K2TaNbO6 in P4/mmm, +2.4% uniaxial strain along [001]
functional: PET-OMat-S (machine-learned potential)
V/N: 13.4 Å³/atom

tetragonal TiPbO₃ in P4mm, tetragonal
functional: PBEsol
V/N: 12.6 Å³/atom
measured: volume 12.66 Å³/atom (90 K, diffraction)

Hf3Al3C5 in P63/mmc, +2% biaxial strain in the (0001) plane
functional: r2SCAN
V/N: 12.2 Å³/atom

ZrN in P6₃/mmc, hexagonal
functional: PBEsol
V/N: 11.9 Å³/atom
measured: ZrN (Fm-3m): volume 11.99 Å³/atom (diffraction)

MnNbN in I4₁md, tetragonal
functional: PET-OMat-S (machine-learned potential)
remark: doubtful: it relaxed to a cell whose proportions differ from the given one's by over 8%
V/N: 12.6 Å³/atom

TiO2 in Fd-3m, +1.5% biaxial strain in the (001) plane
functional: PBE
V/N: 24.9 Å³/atom
measured: unstrained TiO2 (P42/mnm): volume 10.39 Å³/atom (diffraction)

CoMnSc₁₂Te₄ in P6̄2m, hexagonal, under 4 GPa pressure
functional: PBEsol
V/N: 20.0 Å³/atom

SnAuNi₂ in Cmcm, orthorhombic, +1.2% (001) biaxial strain
functional: PBEsol
V/N: 14.4 Å³/atom

NbTa₃Li₂Ag₂O₁₂ in R3, rhombohedral
functional: PBEsol
V/N: 11.4 Å³/atom

Ti5Nb2NiSi8 in Pm
functional: r2SCAN
V/N: 14.8 Å³/atom

MoZnSr₂O₆ in Fm3̄m, cubic, -2% [001] uniaxial strain
functional: LDA
V/N: 11.8 Å³/atom
measured: unstrained MoZnSr2O6 (I4/m): volume 12.46 Å³/atom (diffraction)

ordered InSe₀.₅S₀.₅ in P6̄m2, hexagonal
functional: r²SCAN+rVV10
V/N: 27.9 Å³/atom

CuOsZr₂ in P4/mmm, tetragonal, -1.6% [110] uniaxial strain
functional: SevenNet-l3i5 (machine-learned potential)
remark: doubtful: it relaxed to a cell whose proportions differ from the given one's by over 8%
V/N: 17.7 Å³/atom

Al₄Fe₂Be₅ in C2/m, monoclinic, +1.2% (001) biaxial strain
functional: PET-OMat-S (machine-learned potential)
V/N: 11.5 Å³/atom

Fe₂Sr₂O₅ in Ima2, orthorhombic, in the ferromagnetic phase
functional: PBE
V/N: 13.6 Å³/atom
measured: Fe2Sr2O5 (Ima2): volume 13.57 Å³/atom (diffraction)

ordered Sn₀.₂₅Ge₀.₆₂₅Si₀.₁₂₅ in Pm, monoclinic, +1.5% [100] uniaxial strain
functional: PBE
V/N: 26.7 Å³/atom

Cu3FeSi4 in R3, at 7.5 GPa
functional: PBE
V/N: 11.9 Å³/atom

WTiNS in P6̄m2, hexagonal
functional: PBEsol
V/N: 12.2 Å³/atom

simple cubic Sn
functional: LDA
V/N: 27.0 Å³/atom
measured: Sn (I41/amd): volume 27.05 Å³/atom (diffraction)

TiZrBa₂O₆ in P4/mmm, tetragonal, -0.5% (110) biaxial strain
functional: PBE
V/N: 13.9 Å³/atom

NiLiO₂ in C2/m, monoclinic
functional: PBEsol
V/N: 8.3 Å³/atom

Ti4B3C in Pm, +2.4% biaxial strain in the (001) plane
functional: PET-OMAD-S (machine-learned potential)
V/N: 10.4 Å³/atom

zinc-blende BAs
functional: LDA
V/N: 13.4 Å³/atom
measured: volume 13.63 Å³/atom (diffraction)

IrCo in R-3m, -1% biaxial strain in the (0001) plane
functional: MACE-MPA-0 (machine-learned potential)
V/N: 12.8 Å³/atom

S in P3₁21, trigonal
functional: vdW-DF-cx
V/N: 23.4 Å³/atom
measured: S (Fddd): volume 25.32 Å³/atom (diffraction)

MgTe in Fm-3m, started as P3221
functional: PBEsol
V/N: 25.8 Å³/atom
measured: MgTe (P63mc): volume 32.42 Å³/atom (diffraction)

CoSrSO₂ in P4/mmm, tetragonal
functional: PBE
V/N: 14.6 Å³/atom

Al₂GaInO₆ in R3, rhombohedral, -0.8% (0001) biaxial strain
functional: PBE
V/N: 9.9 Å³/atom

SnCdO₃ in C2/m, monoclinic, -1% (010) biaxial strain
functional: LDA
V/N: 13.2 Å³/atom

ordered W₀.₂₅Mo₀.₇₅S₂ in Imm2, orthorhombic, -3% [001] uniaxial strain
functional: PET-OMat-S+D3(BJ) (machine-learned potential)
V/N: 17.2 Å³/atom

Ga2AlP3 in P3m1, -1.2% biaxial strain in the (0001) plane
functional: PBE+D4
V/N: 19.8 Å³/atom

TlGaNP in R3m, at 3 GPa
functional: PBEsol
V/N: 16.9 Å³/atom